compound	space group	case	functional	remark	result	experiment
ordered In0.5Ga0.5As	R-3m, No. 166	biaxial ε_∥ = -0.8%, (0001) plane	PBE	-	N(E) within ~0.2 eV of E_F 0.577 states/eV per atom; ⟨v_F⟩ 7.460 10⁵ m/s; strain-induced change in total energy 0.569 meV/atom; average in-plane stress (σ_xx + σ_yy)/2 (tensile > 0) -0.504 GPa	-
tungstic oxide	Pm-3m, No. 221	biaxial ε_∥ = +1%, (001) plane	PBEsol	doubtful	lowest Γ-point phonon frequency excluding acoustic modes (imaginary reported as negative) -304.2 cm-1	-
B20 cobalt monogermanide	P213, No. 198	-	PBEsol	without LO-TO splitting	highest optical phonon frequency at Γ 300 cm-1	-
InGa2As2Bi	P3m1	-	WC	-	calculated band gap E_g 0.00 eV	-
ZnPbSe2	P4mm, No. 99	-	SCAN	-	N(E) within ~0.2 eV of E_F 0.205 states/eV per atom; ⟨v_F⟩ 5.317 10⁵ m/s	-
MgZn2O3	P3m1, No. 156	-	PBE	-	lattice parameter a 3.294 Å; lattice parameter c 15.75 Å; density ρ 4.559 g cm⁻³; mean distance to the closest neighbouring atom 1.998 Å; shortest center-to-vertex distance in the Zn coordination polyhedron 2.002 Å; longest center-to-vertex distance in the Zn coordination polyhedron 2.019 Å	-
ZrCu	P4/nmm, No. 129	-	r2SCAN	-	average volume per atom 17.3 Å³ per atom	-
TaTi3Si2Ge2	Pmmm, No. 47	biaxial ε_∥ = -4.5%, (100) plane	PBEsol	doubtful: the average over energy may be far from the value at the Fermi level itself, and can even change the other way	N(E) within ~0.2 eV of E_F 0.613 states/eV per atom	-
ordered Bi2Se0.5S2.5	P21/m, No. 11	-	PBE0@PBE	-	calculated direct band gap 2.315 eV	-
Sr2RuNbO6	P4/mmm, No. 123	+2% [001] uniaxial strain	r2SCAN	-	N(E) within ~0.2 eV of E_F 0.165 states/eV per atom; spin polarisation in the vicinity of the Fermi level -98.47 %; maximum local spin moment 0.790 Bohr magnetons	-
LuIn3	Pm-3m, No. 221	-	r2SCAN	-	average volume per atom 23.8 Å³ per atom	volume 23.59 Å³/atom (diffraction)
YGaSb2	C2221, No. 20	-	PET-OMat-S (machine-learned potential)	-	B_0 57 GPa	-
YLuSi2O7	C2, No. 5	biaxial ε_∥ = +1.6%, (001) plane	PBE	-	calculated direct band gap 4.584 eV	-
ZrSeTe	-	sheet, lattice fixed to that of MoSeTe	PET-OMAD-S (machine-learned potential)	without LO-TO splitting	highest optical phonon frequency at Γ 290 cm-1	-
Pr2VCrO6	P4/mmm, No. 123	-	PBE	-	ΔE_f -2.76 eV atom⁻¹	-
SrCr2As2O8	P1, No. 1	-	r2SCAN	-	magnetization M 0.61 Bohr magnetons per atom	-